Crystal, Symmetry, System, Functional, Remark, Result, measured
CoNiCu, I4mm, "(110) surface, 5.3 Å film", PBE, -, net moment 0.80 μB per atom, -
NiWO4, P2/c, -, SevenNet-l3i5 (machine-learned potential), -, volume 11.2 Å³ per atom, volume 10.65 Å³/atom (diffraction)
TaRe, Cmmm, "(100) surface, 7.9 Å film", LDA, -, mean distance to the nearest neighbour 2.619 Å; distance between the film's outermost nuclei 6.216 Å; shortest distance between two atoms 2.561 Å, -
ZnGe2O5, "Cmcm, No. 63", -, PBE, -, elastic Debye temperature 508.5 K, -
SnHfS4, "P3m1, No. 156", "neutral vacant S site (Vac_S) (site 3 of 4), 24-atom cell", r²SCAN+D3(BJ), -, mean outward shift of the defect site's first shell of neighbours 0.061 Å; largest shift of a host atom 0.065 Å, -
AlIn2Cu3O6, "C2/m, No. 12", "(100) surface plane, 5.1 Å film", r²SCAN+rVV10, -, calculated smallest direct gap 1.455 eV, -
CdTe, -, "vanadium dopant on a Cd site, 1 in 16", HSE06, doubtful, net spin moment of the cell 3 μB, -
CdBaPF, "P4/nmm, No. 129", "(100) surface plane, 8.7 Å film", PBE+D3(BJ), -, ionization potential 3.60 eV, -